Computed values

In experiments on V2N (P-31m), the formation enthalpy is -264.5 kJ/mol, or -0.9138 eV/atom (298 K). We ran PET-MAD-S 1.6 (machine-learned potential) on divanadium nitride (I4_1/amd) and found that its formation energy per atom is -1.04 eV atom⁻¹.

We ran LDA (VWN) on aluminum nitride (P6_3/mmc) (P = 1.5 GPa) and found that its directionally averaged hole effective mass (harmonic mean) is 1.733 m_e.

When SnSi7C8 (Pm) (-0.75% biaxial strain in the (001) plane) is calculated with GFN1-xTB (tight binding), the calculated direct band gap is 2.088 eV.

Experimentally, unstrained GaInMn2Ni4 (alloy, Fm-3m) has a saturation moment per atom of 1.034 μB (6 K, SQUID magnetometry). We ran DFT (r2SCAN) on GaInMn2Ni4 (R-3m) (-3.6% [1-100] uniaxial strain, lateral dimensions fixed) and found that its net spin moment is 1.13 μ_B/atom.

In the lab, unstrained CsPbI3 (Pnma) shows a volume of 44.39 Å³/atom (293 K, diffraction). We ran AM05 on CsPbI3 (I4/mcm) (+1.2% uniaxial strain along [100]) and found that its cell volume per atom is 49.1 Å3/atom.

We ran PET-OMat-S (machine-learned potential) on Cd2STe (P-4m2) ((110) in-plane biaxial strain of +1%) (remark: without LO-TO splitting) and found that its highest phonon wavenumber at q = 0 (without LO–TO splitting) is 219 cm^-1.

We ran DFT (PBE) on Ge3As4 (P-43m) and found that its Voigt–Reuss–Hill shear modulus is 27.87 GPa, its aggregate Young's modulus Y (VRH) is 69.81 GPa, its elastic stiffness coefficient c11 is 76.28 GPa, its elastic stiffness coefficient c12 is 32.40 GPa and its elastic stiffness coefficient c44 is 32.71 GPa.

When AlAs2B3P2 (R3m) is calculated with PET-OMat-S (machine-learned potential), the Voigt–Reuss–Hill shear modulus is 64.63 GPa, the aggregate Young's modulus Y (VRH) is 161.4 GPa, the elastic stiffness coefficient c11 is 186.0 GPa, the elastic stiffness coefficient c12 is 24.96 GPa, the elastic stiffness coefficient c13 is 84.27 GPa and the elastic stiffness coefficient c33 is 244.2 GPa.

We ran DFT (r2SCAN) on CrN3NbTi (P-3m1) (P-3m1 site ordering, fraction of unlike pairs = 0%) (remark: doubtful: it includes the strain energy of another functional's geometry) and found that its total-energy difference E − E(ordered P3m1) is 10.34 meV per atom.

We ran DFT (PBE) on AlAs2Ga (C222) and found that its unit-cell parameter a is 5.750 angstrom, its lattice parameter b is 17.26 angstrom, its lattice parameter c is 5.752 angstrom, its mass per unit volume is 4.303 g/cc, its average nearest-neighbour interatomic distance is 2.487 angstrom and its shortest bond length from As to its first coordination sphere is 2.483 angstrom.

We ran DFT (r2SCAN) on AgCl2Cu (P3m1) ((0001) in-plane biaxial strain of +1.2%) and found that its CBM effective mass is 0.27 m_e.

When Ga2Y (P6/mmm) is calculated with DFT (PBEsol), the bulk modulus B is 81 GPa.

We ran DFT (PBE) on CdSeTeZn (Pmm2) and found that its softest optical mode frequency at q = 0 (negative if unstable) is 45.62 cm^-1.

We ran DFT-LDA on AlMn2Nb (Fm-3m) ((001) in-plane biaxial strain of +0.5%) and found that its calculated Eg is 0.00 eV.

When Bi2Ge2Te5 (Cm) ((001) in-plane biaxial strain of -0.8%) is calculated with PET-OMat-S (machine-learned potential), the strain-induced change in total energy is 1.005 meV per atom and the mean biaxial stress (tension positive) is -0.600 GPa.

We ran GLLB-SC on Cd3Mg3SeTe5 (P3m1) and found that its directionally averaged hole effective mass (harmonic mean) is 0.372 m_e.

Experiment gives unstrained HfSiO4 (phase not stated) an electronic permittivity of 3.8. When hafnium silicate (F-43m) (-2.4% uniaxial deformation along [111]) is calculated with DFT (PBEsol), the mean electronic dielectric constant ε∞ is 2.244 and the softest optical mode frequency at q = 0 (negative if unstable) is -25.12 cm^-1.

We ran DFT (PBEsol) on Mn3Co6Ga2Sn (P-3m1) (on the lattice of Mn3Co6Ga2Ge) and found that its electronic DOS in a window of about ±0.4 eV centered on the Fermi energy is 0.514 states/eV per atom and its maximum local spin moment is 2.780 Bohr magnetons.

We ran CHGNet 0.3.0+D3(BJ) (machine-learned potential) on PZT 50/50 (P4mm) (-3% [001] uniaxial strain, lateral dimensions fixed) and found that its strain-induced change in total energy is 5.822 meV per atom and its applied uniaxial stress (σ > 0 for tension) is -4.654 GPa.

In experiments on MoS2Se2W (alloy, P63/mmc), the optical gap is 1.74 eV (nanostructure, UV-Vis absorbance). When MoS2Se2W (P3m1) (-1% uniaxial deformation along [11-20]) is calculated with HSE06@PBE, the calculated Eg is 1.17 eV.

We ran CHGNet 0.3.0 (machine-learned potential) on HfPdPtSi2Zr (Pmc2_1) ((010) in-plane biaxial strain of +1.6%) and found that its strain-induced change in total energy is 2.132 meV per atom and its mean biaxial stress (tension positive) is 1.301 GPa.

When Pd2Si2Sr (I4/mmm) is calculated with DFT (r2SCAN), the calculated Eg is 0.00 eV.

We ran hybrid DFT (HSE06) on GaSc4InN6 (C2/m) and found that its calculated Eg is 2.18 eV.

When TaSi2 (I4/mmm) is calculated with DFT (PBEsol) (remark: without LO-TO splitting), the highest phonon wavenumber at q = 0 (without LO–TO splitting) is 350 cm^-1.

We ran DFT (PBEsol) on CoAg (P4/mmm) (on the lattice of CoPt) and found that its electronic DOS in a window of about ±0.2 eV centered on the Fermi energy is 1.119 states/eV per atom, its degree of spin polarisation around EF is -74.62 % and its maximum local spin moment is 1.663 Bohr magnetons.

We ran RPBE on NaZnSn (P63/mmc) (remark: doubtful: it includes the strain energy of another functional's geometry) and found that its formation energy per atom is -0.08 eV atom⁻¹.

As measured, Ge (Fd-3m) has a Young's modulus of 131.6 GPa (isotropic aggregate from single-crystal elastic constants). As measured, Ge (Fd-3m) at ambient pressure has a shear modulus of 53 GPa, a C11 of 128.9 GPa (single crystal, 300 K), a C12 of 49.23 GPa and a C44 of 68.16 GPa. When germanium-I (P = 1.5 GPa) is calculated with DFT (PBE), the Voigt–Reuss–Hill shear modulus is 45.56 GPa, the aggregate Young's modulus Y (VRH) is 110.6 GPa, the elastic stiffness coefficient c11 is 109.9 GPa, the elastic stiffness coefficient c12 is 41.58 GPa and the elastic stiffness coefficient c44 is 55.23 GPa.

In experiments on unstrained SiO2 (high tridymite, P63/mmc), the density is 2.2 g/cm³ (high-temperature form). In experiments on unstrained SiO2 (high-tridymite, hexagonal, P63/mmc), a = 5.03, c = 8.22 Å. We ran DFT (r2SCAN) on high tridymite (silica) (-2.4% uniaxial deformation along [11-20]) and found that its lattice parameter c is 8.580 angstrom, its mass per unit volume is 1.985 g/cc, its average nearest-neighbour interatomic distance is 1.597 angstrom, its shortest bond length from O to its first coordination sphere is 1.595 angstrom, its maximum first-shell bond length around oxygen is 1.602 angstrom and its mean transverse strain ε_trans is 0.781 %.

We ran DFT (PBEsol) on AgLi3 (I4/mmm) and found that its formation energy per atom is -0.13 eV atom⁻¹.

We ran GW (G0W0 from PBE) on disilicon dinitride oxide (Cmc2_1) and found that its calculated Eg is 6.95 eV.

When Eu4GeSi3Sn2 (Amm2) is calculated with PBE+U, the net spin moment is 0.00 μ_B/atom.

We ran rev-vdW-DF2 on GeS4Sb2 (R3m) (+4.5% [11-20] uniaxial strain, lateral dimensions fixed) and found that its strain-induced change in total energy is 12.09 meV per atom and its applied uniaxial stress (σ > 0 for tension) is 3.692 GPa.